Calculated properties

CsCl-type RuSi by DFT (PBEsol) → Poisson's ratio (Hill) 0.306, longitudinal acoustic velocity (polycrystalline average) 7.147 km/s, aggregate shear-wave velocity VS 3.776 km/s, Debye temperature from elastic constants 544.3 K
Ni3S2 (R32) by DFT (PBEsol) → average DOS within approximately ±0.2 eV of the Fermi level 0.385 states/eV per atom, G_Hill 62.04 GPa, VRH Young's modulus 163.3 GPa, c11 244.2 GPa, c12 135.4 GPa, c13 84.25 GPa
GaAlAs2 (P3m1) by DFT (PBEsol) (remark: doubtful) → phonon thermal conductivity along the c-axis at room temperature 26.34 W/(m·K); vs experimental value: Al0.5Ga0.5As (alloy, F-43m): thermal conductivity 11 W/(m K) (alloy)
rocksalt PbSe, +4.5% uniaxial strain along [001], other dimensions held by WC → computed minimum direct band gap 0.396 eV; vs experimental value: unstrained PbSe (rocksalt, Fm-3m): smallest direct gap 0.29 eV (300 K, direct)
β-BaCu2S2 by MACE-MPA-0 (machine-learned potential) → E_f -0.91 eV/atom
Ti2CSn MAX phase (P63/mmc) by DFT (PBEsol) → a-axis length 3.140 Å, unit cell dimension c 13.63 Å, ρ 6.463 g/cm3, mean NN distance 2.325 Å; vs experimental value: a = 3.163, c = 13.679 Å (211 MAX phase), density 6.36 g/cm³
GaSb by PET-OMAD-S (machine-learned potential) → K0 48 GPa; vs experimental value: bulk modulus 56.4 GPa (at 298 K, from ultrasonic wave velocities)
α-GeTe (R3m), -0.8% biaxial strain in the (0001) plane by DFT (PBEsol) → cell volume per atom 26.0 Å3/atom; vs experimental value: unstrained GeTe (Fm-3m): volume 27.16 Å³/atom (diffraction)
C15 CaIr2 (Fd-3m) by DFT-LDA → average DOS within approximately ±0.2 eV of the Fermi level 0.963 states/eV per atom
RhCuAl2 (Fm-3m) by DFT (PBEsol) → a-axis length 5.939 Å, ρ 6.990 g/cm3, mean NN distance 2.572 Å
CaO by DFT (PBEsol) → Poisson's ratio (Hill) 0.219, longitudinal acoustic velocity (polycrystalline average) 8.072 km/s, aggregate shear-wave velocity VS 4.842 km/s, Debye temperature from elastic constants 667.9 K; vs experimental value: Poisson's ratio 0.218 (rock salt, 298 K, Hill average of single-crystal constants, pulse ultrasonics), longitudinal speed of sound 8.15 km/s (rock salt, polycrystal), transverse speed of sound 4.928 km/s (rock salt, single crystal, 298 K, Hill average from single-crystal constants, ultrasonic pulse), Debye temperature 671 K (300 K, from elastic constants)
fluorite CdF2 (Fm-3m), -0.8% biaxial strain in the (001) plane by DFT-LDA → strain energy per atom 1.311 meV/atom, ⟨σ∥⟩ (tension positive) -1.734 GPa